According to HSE06 hybrid DFT, Zr5Mo(101) surface (P4/mmm) (9.5 Å thick film) (remark: doubtful: it includes the strain energy of another functional's geometry) has an E_surf of 1.88 J m-2. At the r²SCAN+rVV10 level, a Sb atom occupying a Ge lattice site (Sb_Ge) in GeClBr (Pmn2_1) (1 out of 8) shows a net μ_spin per cell of 0.999 μB and a maximum local spin moment of 0.286 μB. According to HSE06 hybrid DFT, a 2D slab of ZrSnS4 has a theoretical largest energy gap near the Fermi level of 1.195 eV and a theoretical HOMO-LUMO energy gap ΔEHL of 1.195 eV. According to HSE12s, Bi3SbSe6(010) surface (P2_1/m) (8.2 Å thick film) has an ionization energy of 5.71 eV. According to HSE06 hybrid DFT, N substituting for O (next to 1 W) in WO3 (P63/mcm) (1 in 18) has a theoretical largest energy gap near the Fermi level of 1.358 eV, a theoretical HOMO-LUMO energy gap ΔEHL of 1.358 eV, a net μ_spin per cell of 1 μB and a maximum local spin moment of 0.545 μB. In experiments on undoped WO3 (P21/c), the band gap is 2.6 eV (bulk). At the PET-OMAD-S+D3(BJ) (machine-learned potential) level, BeCuGaSe3 (Cm) shows an atomic volume of 19.2 Å^3/atom. At the vdW-DF-C09 level, Cl substituting for Se (site 2 of 2) in La4IrSe2S (P2/m) (1 in 8) shows a N(E) within ~0.4 eV of EF of 0.714 states/eV per atom. At the DFT (PBEsol) level, a neutral Sn vacancy (next to 6 Te) in Sn2AsTe (P-3m1) (36-atom cell, from the pure elements) shows a formation enthalpy of 0.40 eV. At the r2SCAN meta-GGA level, MgMn6Sn6 (P6/mmm) shows a N(E) within ~0.4 eV of EF of 0.534 states/eV per atom, a near-EF spin polarization of -13.66 % and a maximum local spin moment of 2.972 μB. As measured, it has an ordered moment of 2.32 μB (powder, for Mn, 2 K, neutron diffraction). According to DFT (PBEsol), SmAuBi2 (P4/nmm) has an atomic volume of 26.1 Å^3/atom. According to r2SCAN meta-GGA, a neutral vacancy on the Pb sublattice (V_Pb) (site 5 of 5) in Pb5CdSe3Te3 (Pmm2) (simulation box of 24 atoms) has a mean outward relaxation of the nearest neighbours around the defect of 0.078 Å and a largest host-atom relaxation distance of 0.450 Å. At the DFT-LDA level, L21 ZrCo2Al shows a N(E) within ~0.2 eV of EF of 0.561 states/eV per atom, an average band velocity magnitude at EF of 3.109 10⁵ m/s, a near-EF spin polarization of 42.59 % and a maximum local spin moment of 0.507 μB. At the HSE06 hybrid DFT level, neutral antisite Zn on the Mg sublattice (Zn_Mg) (site 2 of 3) in Mg3Cd3Zn2O8 (Amm2) (relative to the pure elements, supercell of 32 atoms) (remark: doubtful: it includes the strain energy of another functional's geometry) shows a formation enthalpy of 2.66 eV. According to N12-SX, the (11-20) surface of KYO2 (P63/mmc) (3.4 Å film) has a conduction band minimum below the vacuum level of 1.24 eV. At the TASK level, a neutral H interstitial in V2TaNb2C5 (C2/m) (30-atom cell) shows a N(E) within ~0.4 eV of EF of 0.376 states/eV per atom. According to rVV10, a P atom occupying a S lattice site (P_S) in ordered GeS0.25Se0.75 (P2_1) (1 out of 4) has an energy of substitution of 1.71 eV.